Computed values

* NaAgF2 (P63/mmc): vdW-DF C33 87.22 GPa, C44 17.80 GPa, Poisson's ratio from the Hill-averaged bulk and shear moduli 0.331, longitudinal sound speed in the polycrystalline material 3.867 km/s, speed of sound (shear waves, polycrystal) 1.943 km/s, elastic-constant Debye temperature TD 263.6 K
* Zr2SnN (#160): PET-OMat-S (machine-learned potential) volume per atom 17.4 Å³/atom
* zinc(II) selenide (#180): optPBE-vdW volume per atom 21.7 Å³/atom; vs expt.: ZnSe (F-43m): volume 22.55 Å³/atom (diffraction)
* HfMoC2 (#160): mBEEF DOS near EF (about ±0.2 eV) 0.053 states/eV per atom